Computed values

Compound	Symmetry	System	Theory	Remark	Result	lab value
RuTiSr2O6	P4/mmm	+1.5% biaxial strain in the (001) plane, other dimensions held	DFT-LDA	-	density of electronic states g(E) within roughly 0.2 eV on either side of the Fermi level 0.375 states/eV per atom	-
Bh PtCo	-	at 6 GPa	LAK	-	density of electronic states g(E) within roughly 0.2 eV on either side of the Fermi level 0.769 states/eV per atom; average electron speed at the Fermi level 4.573 10⁵ m/s; spin polarisation near the Fermi level -66.04 %; maximum site-projected spin moment 2.130 μB	PtCo (P4/mmm): ordered moment 1.7 μB (for Co, on a powder)
WCoSi2	P4/mmm	-	DFT-LDA	-	density of electronic states g(E) within roughly 0.2 eV on either side of the Fermi level 0.638 states/eV per atom; average electron speed at the Fermi level 4.540 10⁵ m/s	-
ordered Ta0.5Nb0.5Co3	P4/mmm	+2.4% biaxial strain in the (100) plane, other dimensions held	DFT-LDA	-	density of electronic states g(E) within roughly 0.2 eV on either side of the Fermi level 1.097 states/eV per atom; E_strain 26.30 meV atom⁻¹; mean biaxial stress (tension positive) 14.07 GPa	-
MoTa2N3	P-6m2	at 4 GPa	r²SCAN	doubtful: the average over energy may be far from the value at the Fermi level itself, and can even change the other way	density of electronic states g(E) within roughly 0.2 eV on either side of the Fermi level 0.377 states/eV per atom	-
SrBaSbCl	P4/mmm	on the lattice of BaSrAsCl	r²SCAN	-	density of electronic states g(E) within roughly 0.2 eV on either side of the Fermi level 0.068 states/eV per atom; Hill-averaged shear modulus GH 22.46 GPa; polycrystalline Young's modulus (Hill) 58.45 GPa; C11 76.73 GPa; C12 50.85 GPa; C13 10.51 GPa	-
AgKF3	I4/mcm	-	optB88-vdW	-	density of electronic states g(E) within roughly 0.2 eV on either side of the Fermi level 0.249 states/eV per atom	-
HfN	P63mc	-	GGA-PBE	-	density of electronic states g(E) within roughly 0.2 eV on either side of the Fermi level 0.706 states/eV per atom; average electron speed at the Fermi level 3.782 10⁵ m/s	-
CdGe2SnO5	P3m1	on the lattice of MgGe2SnO5	DFT-LDA	doubtful: it relaxed to a cell whose proportions differ from the given one's by over 8%	density of electronic states g(E) within roughly 0.2 eV on either side of the Fermi level 0.128 states/eV per atom	-
α-Fe	-	-	revPBE	-	density of electronic states g(E) within roughly 0.2 eV on either side of the Fermi level 0.975 states/eV per atom; average electron speed at the Fermi level 3.844 10⁵ m/s; spin polarisation near the Fermi level 44.81 %; Hill-averaged shear modulus GH 75.76 GPa; polycrystalline Young's modulus (Hill) 198.8 GPa; C11 255.4 GPa	shear modulus 81.6 GPa (293 K), Young's modulus 207 GPa (ingot iron), C11 231.4 GPa (α, single crystal)
ordered Mg0.5Cd0.5	P3m1	+1.5% biaxial strain in the (0001) plane	WC	doubtful: the k-mesh, or the interpolation on it, may be too coarse	density of electronic states g(E) within roughly 0.2 eV on either side of the Fermi level 0.414 states/eV per atom	-
BaPd2P2	P4/mmm	on the lattice of BaPd2As2	MS2	-	density of electronic states g(E) within roughly 0.2 eV on either side of the Fermi level 0.208 states/eV per atom	-
RuMo7	Im-3m	-	GGA-PBEsol	-	density of electronic states g(E) within roughly 0.2 eV on either side of the Fermi level 0.997 states/eV per atom	-
WLuAs3	R-3c	-	SCAN	-	density of electronic states g(E) within roughly 0.2 eV on either side of the Fermi level 0.587 states/eV per atom	-
GaIn2BaNaP4	P-42m	-1.5% uniaxial strain along [001]	r²SCAN	doubtful	density of electronic states g(E) within roughly 0.2 eV on either side of the Fermi level 0.026 states/eV per atom	-
Sn2Pb2Cu	Ccc2	-	LAK	-	density of electronic states g(E) within roughly 0.2 eV on either side of the Fermi level 0.492 states/eV per atom	-
AuCu3-type ThSn3	Pm-3m	-3% biaxial strain in the (001) plane	r²SCAN	doubtful	density of electronic states g(E) within roughly 0.2 eV on either side of the Fermi level 0.632 states/eV per atom; average electron speed at the Fermi level 6.411 10⁵ m/s; E_strain 9.690 meV atom⁻¹	-
AlAgCoTi	P4mm	-2.4% biaxial strain in the (001) plane	GGA-PBEsol	-	density of electronic states g(E) within roughly 0.2 eV on either side of the Fermi level 0.865 states/eV per atom; E_strain 6.324 meV atom⁻¹; mean biaxial stress (tension positive) -3.217 GPa	-
Fe5Pt2Ni3	P4/mmm	+0.5% biaxial strain in the (001) plane	GGA-PBEsol	-	density of electronic states g(E) within roughly 0.2 eV on either side of the Fermi level 0.748 states/eV per atom; spin polarisation near the Fermi level -50.24 %; maximum site-projected spin moment 2.736 μB; E_strain 0.554 meV atom⁻¹; mean biaxial stress (tension positive) 1.481 GPa	-
ZnSiN2	P-6m2	at 3 GPa	DFT-LDA	-	density of electronic states g(E) within roughly 0.2 eV on either side of the Fermi level 0.261 states/eV per atom; average electron speed at the Fermi level 5.536 10⁵ m/s	-
Nb2MoCN2	P-6m2	-	GGA-PBE	-	density of electronic states g(E) within roughly 0.2 eV on either side of the Fermi level 0.311 states/eV per atom	-
TiNb3Ru4	Cmmm	-	DFT-LDA	-	density of electronic states g(E) within roughly 0.2 eV on either side of the Fermi level 0.963 states/eV per atom	-
HfZrSiN3	P3m1	-	SCAN	-	density of electronic states g(E) within roughly 0.2 eV on either side of the Fermi level 0.328 states/eV per atom	-
YSbTe4	P-6m2	at 3 GPa	GGA-PBE	-	density of electronic states g(E) within roughly 0.2 eV on either side of the Fermi level 0.597 states/eV per atom	-
L10 NiFe	P4/mmm	-	DFT-LDA	-	density of electronic states g(E) within roughly 0.2 eV on either side of the Fermi level 0.742 states/eV per atom; average electron speed at the Fermi level 3.947 10⁵ m/s; spin polarisation near the Fermi level -13.87 %; maximum site-projected spin moment 2.393 μB	Fe0.5Ni0.5 (alloy, Fm-3m): ordered moment 2.54 μB (single crystal, for Fe, 300 K, disordered, neutron scattering)
CrY2CaO6	R-3	-	GGA-PBE	-	density of electronic states g(E) within roughly 0.2 eV on either side of the Fermi level 0.564 states/eV per atom; spin polarisation near the Fermi level 100 %; maximum site-projected spin moment 1.780 μB	-
cubic VBaO3	-	-	r²SCAN	-	density of electronic states g(E) within roughly 0.2 eV on either side of the Fermi level 0.305 states/eV per atom; spin polarisation near the Fermi level 99.63 %; maximum site-projected spin moment 1.063 μB	-
Pd	-	+2% biaxial strain in the (001) plane	GGA-PBE	-	density of electronic states g(E) within roughly 0.2 eV on either side of the Fermi level 2.214 states/eV per atom; average electron speed at the Fermi level 2.823 10⁵ m/s; E_strain 4.530 meV atom⁻¹; mean biaxial stress (tension positive) 2.217 GPa	-
SnSb2Se2Te2	R-3m	-	DFT-LDA	-	density of electronic states g(E) within roughly 0.2 eV on either side of the Fermi level 0.279 states/eV per atom; Hill-averaged shear modulus GH 22.98 GPa; polycrystalline Young's modulus (Hill) 60.91 GPa; C11 83.69 GPa; C12 42.41 GPa; C13 48.75 GPa	-
Fe3Co2Pd	P4/mmm	on the lattice of Fe3Co2Ni	GGA-PBEsol	-	density of electronic states g(E) within roughly 0.2 eV on either side of the Fermi level 1.048 states/eV per atom; spin polarisation near the Fermi level -71.96 %; maximum site-projected spin moment 2.798 μB	-
WMoN2	P3m1	-0.75% biaxial strain in the (11-20) plane	GGA-PBEsol	-	density of electronic states g(E) within roughly 0.2 eV on either side of the Fermi level 0.672 states/eV per atom	-
Sn3Mg5Na2	I4/mmm	-	TPSS	-	density of electronic states g(E) within roughly 0.2 eV on either side of the Fermi level 0.326 states/eV per atom	-